First-principles data

crystal; space group; system; method; remark; result; experiment
Hf₂S₅SeSn; P3m1; -1.5% biaxial strain in the (0001) plane; r2SCANh; -; calculated Eg^dir 2.237 eV; -
Sc2CrNi9; P4/mmm; +1.5% uniaxial strain along [001]; WC; -; magnetic moment per atom 0.1 μB/atom; -
Co₂Ga₂Sn; P3̄m1; -; PET-OMat-S (machine-learned potential); -; frequency of the lowest Γ-point optical mode (negative values denote imaginary frequencies) 106.8 cm^-1; -
ordered Cs₀.₅Rb₀.₅KPtTe₂; C2; -; GGA-PBEsol; -; atomic volume 34 A^3/atom; -
C28H30O2S2; P-1; -; DD-PBE0; -; calculated Eg^dir 2.606 eV; -
TiMoIr2Co4; Cmmm; -; SevenNet-l3i5 (machine-learned potential); -; bulk modulus K 193 GPa; -
orthorhombic Br₃CsPb; -; -; GGA-PBEsol; -; atomic volume 37 A^3/atom; volume = 39.66 Å³/atom (293 K, diffraction)
Ba₂Br₂MgS₂; I4/mmm; +3.6% biaxial strain in the (001) plane, other dimensions held; HSE; -; "average nearest-neighbor distance 2.878 angstrom; d_min(Mg–first shell) 2.570 angstrom; longest Mg–X distance (X = first-shell neighbor) 2.570 angstrom"; -
Ba₄I₂STe; Cmmm; -; r²SCAN; -; calculated band gap Eg 0.0 eV; -
P₂Pd₈Sb; C2/m; -; GGA-PBEsol; -; frequency of the lowest Γ-point optical mode (negative values denote imaginary frequencies) 49.51 cm^-1; -
As₂CuSb; I4̄2d; -; GGA-PBEsol; -; density of states N(E) averaged over approximately EF ± 0.2 eV 0.163 states/eV per atom; -
O₈SnV₃; P2; +2.25% biaxial strain in the (100) plane, other dimensions held; r²SCAN; -; magnetic moment per atom 0.2 μB/atom; -
ordered MgSn₀.₅Si₀.₅N₂; I4̄2m; -; GGA-PBEsol; -; atomic volume 12 A^3/atom; -
CuSiO3; Pmma; -2.4% biaxial strain in the (001) plane; PBE0; not the ground state; largest single-site spin moment (m_max) 0.749 μB; -
Al₄CO₄; Cmc2₁; +1% biaxial strain in the (001) plane; HSE; -; "unit-cell edge length a 5.791 angstrom; lattice constant b 8.637 angstrom; unit-cell edge length c 9.018 angstrom; volumetric mass density 2.708 g/cm³; average nearest-neighbor distance 1.806 angstrom; d_min(C–first shell) 1.906 angstrom"; Al4CO4 (Cmc21): a = 5.76, b = 8.537, c = 9.121 Å (diffraction, on the paper's own axes)
tetragonal BiBrO; P4/nmm; -3% biaxial strain in the (001) plane; HSE06+D3; -; "calculated Eg^dir 4.002 eV; median optical excitation energy 7.011 eV; energy difference ΔE with respect to the unstrained lattice 20.07 meV atom⁻¹; average in-plane stress (σxx + σyy)/2 (tensile > 0) -5.015 GPa"; unstrained BiBrO (P4/nmm): smallest direct gap = 3.0 eV (293 K, optical absorption)
AuCaLaSSe₂; Cmcm; at 2 GPa; r²SCAN; -; "longest Au–X distance (X = first-shell neighbor) 2.592 angstrom; ΔV/V0 -3.377 %"; -
BeHgSe₄Zn₂; R3m; +2% uniaxial strain along [0001]; PET-OMat-S+D3(BJ) (machine-learned potential); -; atomic volume 23 A^3/atom; -
AlBaBr₆; Fm3̄m; -; MACE-MPA-0 (machine-learned potential); -; atomic volume 48 A^3/atom; -
CInNb₃; Cmcm; -; LDA; -; density of states N(E) averaged over approximately EF ± 0.2 eV 0.544 states/eV per atom; -
NaC2N3; Pnma; -; GGA-PBEsol; -; conduction-band effective mass 1.40 m₀; -
Co₂Ga₂Se₅; P3̄m1; at 3 GPa; rVV10; -; "unit-cell edge length a 3.718 angstrom; unit-cell edge length c 15.27 angstrom; volumetric mass density 5.924 g/cm³; average nearest-neighbor distance 2.435 angstrom; d_min(Co–first shell) 2.383 angstrom; longest Co–X distance (X = first-shell neighbor) 2.629 angstrom"; -
Al₃As₂Sb; P3̄m1; P3m1 order with 33% unlike pairs; r²SCAN; -; heat of formation -0.2 eV/atom; -
AlFe₃InSi₃; P1̄; -; PBEsol0; doubtful; calculated Eg^dir 1.631 eV; -
B₄CrW; P6/mmm; -; HSEsol; doubtful; atomic volume 8 A^3/atom; -
AgCrLiO₄; I4̄; -; HSE; -; "photon energy at which the absorption coefficient reaches 10 μm⁻¹ 3.466 eV; power reflection coefficient at 589 nm 11.41 %; n(589 nm) 2.020; Im(ñ) at 589 nm 0.000; n(193 nm) 1.921; Im(ñ) at 193 nm 0.689"; -
NaIn2GaI4; P2/m; -; GGA-PBEsol; doubtful; orientationally averaged effective hole mass (harmonic average) 0.200 m₀; -
MoRh2Co; Cmcm; -; MACE-MPA-0 (machine-learned potential); without LO-TO splitting; ω_max(Γ) 230 cm^-1; -
Ag₃F₇Fe; Cmmm; +1.8% shear strain between [100] and [001]; AM05; -; "density of states N(E) averaged over approximately EF ± 0.4 eV 0.565 states/eV per atom; DOS spin polarization near EF 32.24 %; largest single-site spin moment (m_max) 3.997 μB"; -
GaAl2B2Sb5; R3m; -; r²SCAN; -; "volumetric mass density 5.054 g/cm³; average nearest-neighbor distance 2.453 angstrom; unit-cell edge length a 4.106 angstrom; unit-cell edge length c 50.92 angstrom; average distance from the Sb site to its first coordination shell 2.521 angstrom"; -
MoAl2; P6422; -; HSE; -; heat of formation -0.2 eV/atom; -
Mn₄Ni₂PdPt; Cmmm; at 10 GPa; GGA-PBEsol; -; bulk modulus K 264 GPa; -